First-principles data

compound, space group, system, functional, remark, result, observed
Zr2ScFe2Cu, I4mm, +1.2% biaxial strain in the (110) plane, DFT (r2SCAN), -, lattice constant a 4.446 Å; cell length c 19.82 Å; mass density 6.826 g/cm^3; nearest-neighbor distance averaged over all atoms 2.721 Å; minimum first-shell distance around Sc 2.732 Å; maximum first-shell bond length around scandium 3.547 Å, -
Al4ZrTi2O12, R-3, "+3% uniaxial strain along [11-20], other dimensions held", PET-OMat-S (machine-learned potential), -, total energy per atom referenced to zero strain 9.785 meV atom⁻¹; uniaxial normal stress (compression negative) 10.14 GPa, -
D024 TiPt3, No. 194, "biaxial ε_∥ = -2%, (0001) plane", DFT (r2SCAN), -, mean atomic volume 15 Å³ per atom, unstrained TiPt3 (P-3m1): volume = 14.61 Å³/atom (diffraction)
Au1 Cu2 Pd6 Sn3, No. 47, "biaxial ε_∥ = -0.75%, (010) plane", HSEsol+SOC, -, theoretical energy band gap 0.0 eV, -
Hg2Mg2S3Te, Cm, -, SevenNet-l3i5 (machine-learned potential), -, arithmetic mean of the Voigt and Reuss shear moduli 14.85 GPa; aggregate Young's modulus Y (VRH) 39.99 GPa; isotropic Poisson ratio (VRH) 0.347; longitudinal wave speed c_L in a polycrystal 3.529 km s⁻¹; transverse acoustic velocity v_T in polycrystalline form 1.709 km s⁻¹; Debye temperature from elastic wave velocities 189.4 K, -
Cs1 Se3, No. 2, at the lattice parameters of CsS3, hybrid DFT (HSE06), -, theoretical min. direct gap 1.268 eV, -
F1 Ge1 H5 Rb2, No. 107, at the lattice parameters of Rb2SiH5F, DFT (r2SCAN), -, elastic tensor component C33 27.42 GPa; elastic tensor component C44 10.71 GPa; isotropic Poisson ratio (VRH) 0.299; longitudinal wave speed c_L in a polycrystal 3.257 km s⁻¹; transverse acoustic velocity v_T in polycrystalline form 1.744 km s⁻¹; Debye temperature from elastic wave velocities 234.1 K, -
Nb3Sb2, R-3m, -, PET-OMat-S (machine-learned potential), -, mean atomic volume 22 Å³ per atom, -
HfSc2Pt2Ag3, Amm2, -, DFT (r2SCAN), -, lattice constant a 3.260 Å; lattice constant b 12.64 Å; cell length c 7.323 Å; mass density 10.81 g/cm^3; nearest-neighbor distance averaged over all atoms 2.765 Å; minimum first-shell distance around Hf 2.716 Å, -
vacancy-ordered double perovskite Cs2PtCl6, Fm-3m, -0.8% uniaxial strain along [110], PET-MAD-S 1.6 (machine-learned potential), -, mean atomic volume 31 Å³ per atom, unstrained Cs2PtCl6 (Fm-3m): volume = 29.35 Å³/atom (diffraction)
Ca1 Ga2 Se2 Te2, No. 66, "biaxial ε_∥ = +2.4%, (001) plane", DFT (r2SCAN), -, electron effective mass 0.36 mₑ, -
Au2 Hg1 S3 Se1 Si1, No. 8, -, hybrid DFT (HSE06), -, theoretical energy band gap 1.6 eV, -
Nb5Ir7, Pmm2, +1.2% uniaxial strain along [010], DFT (r2SCAN), -, lattice constant a 2.816 Å; lattice constant b 13.88 Å; cell length c 4.818 Å; mass density 15.97 g/cm^3; nearest-neighbor distance averaged over all atoms 2.749 Å; minimum first-shell distance around Ir 2.724 Å, -
Cu3 Mo1 Ni3 Ru1, No. 38, -, hybrid DFT (HSE06), -, net spin moment 0.4 μB/atom, -
C10H4Cl2N2S, No. 2, pressurized to 1.5 GPa, DFT (LDA), doubtful, m_h* (harmonic average over directions) 1.434 mₑ, -
Be1 Cd2 S1 Se2, No. 8, -, optB86b-vdW, doubtful: it includes the strain energy of another functional's geometry, E_form -0.7 eV per atom, -